Compound & Space group & Case & observed & Theory & Remark & Result \\
\hline
InGa3Se4 & P3m1 & Sb substituting for Se (site 3 of 4), under -1% of biaxial strain in the (0001) plane, 6.25% Sb & - & PBE+D3(BJ) & - & lattice parameter along the a axis 3.795 Å; lattice constant c 16.36 Å; average of the 3 shortest interatomic distances from the doping site 2.838 Å; ΔV/V (per-atom volumes) 1.265 % \\
W2MoSi6 & - & (001) film, about 10 Å thick ({100} on the underlying tetragonal axes), with Nb for the outermost W & - & GGA-PBEsol & - & mean density of states in a window of roughly ±0.2 eV centred on E$_F$ 0.483 states/eV per atom \\
AlB$_2$GaN$_4$ & P3m1, #156 & (11$\bar{2}$0) surface plane, 7.2 Å slab & - & AM05 & doubtful: it includes the strain energy of another functional's geometry & E$_{surf}$ 1.04 J/m2 \\
CdHgS$_5$Zn$_3$ & R3m, #160 & (11$\bar{2}$0) surface plane, 3.9 Å slab & - & HSE06 & - & calculated minimum direct energy gap 3.176 eV \\
1T-Se$_2$Ti & - & two-dimensional crystal, 3-layer & Se2Ti (normal phase, 2 trilayers, P-3m1): band gap = 0.05 eV (few layers, film, 2 layers, 300 K, ARPES lineshape fitting) & rev-vdW-DF2 & - & calculated E$_{gap}$ 0.00 eV \\
ordered Cd$_{0.5}$Hg$_{0.5}$Te & P3m1, #156 & (11$\bar{2}$0) surface plane, 6.9 Å slab & - & GGA-PBEsol & - & mean nearest-neighbour (NN) spacing 2.766 Å; film thickness t from the outermost nuclear positions 4.972 Å; minimum atomic pair distance r$_{min}$ 2.746 Å \\
ordered Hf$_{0.5}$Zr$_{0.5}$ & R$\bar{3}$m, #166 & (10$\bar{1}$0) surface plane, 3.6 Å slab & - & GGA-PBEsol & - & E$_{surf}$ 1.76 J/m2 \\
ZrNbSi2 & Pmc21 & Sc substituting for Zr, 12.5% Sc & - & WC & - & mean density of states in a window of roughly ±0.4 eV centred on E$_F$ 0.470 states/eV per atom \\